ordered CGe$_{0.5}$Si$_{4.5}$ in P3m1 was studied in HSE12, where its volume equals 16.8 Å³ per atom.
Ag$_3$Bi in Pmmn was studied in DFT (PBEsol), where its formation energy equals 0.05 eV per atom.
Within hybrid DFT (HSE06), Ta2CN in Amm2 is found to have a formation energy of -0.81 eV per atom.
BaZrAs$_2$O$_8$ in P$\bar{3}$ was studied in rMS-RPBEl, where its volume equals 17.0 Å³ per atom.
ZnYGaSn in Pmmm was studied in DFT (LDA), where its density of states within about 0.2 eV of the Fermi level equals 0.448 states/eV per atom.
Y2Ni2Te in P-6m2 was studied in DFT (r2SCAN), where its volume equals 22.2 Å³ per atom.
Within rVV10, TiMoS$_3$Se in P3m1 (+2.25% uniaxial strain along [11-20]) is found to have a density of states within about 0.2 eV of the Fermi level of 0.434 states/eV per atom, an energy relative to the unstrained cell of 4.245 meV/atom and a uniaxial stress, positive in tension of 2.980 GPa.
Within DFT (LDA), NiCuAg$_3$ in Cm (remark: doubtful: it includes the strain energy of another functional's geometry) is found to have a formation energy of 0.18 eV per atom.
Within optB88-vdW, CaPdGa$_2$Pb in I4mm is found to have a density of states within about 0.2 eV of the Fermi level of 0.384 states/eV per atom.
Lu$_2$C$_3$N$_6$ in R$\bar{3}$c was studied in DFT (r2SCAN), where its lattice constant a equals 6.269 Å, its lattice constant c equals 29.46 Å, its density equals 4.671 g/cm³, its mean distance to the nearest neighbour equals 1.413 Å and its mean distance from Lu to its 6 nearest neighbours equals 2.302 Å. Experiment gives it a = 6.267, c = 29.367 Å (293 K, diffraction).
Within r²SCAN+rVV10+SOC, LaRu$_2$Ge$_2$N in Fmmm is found to have a density of states within about 0.4 eV of the Fermi level of 0.492 states/eV per atom.
Within DFT (r2SCAN), Ag$_5$Sn in R32 (on the lattice of Pd5Sn) is found to have a mean distance to the nearest neighbour of 2.785 Å and a mean distance from the Ag site to its 12 nearest neighbours of 2.806 Å.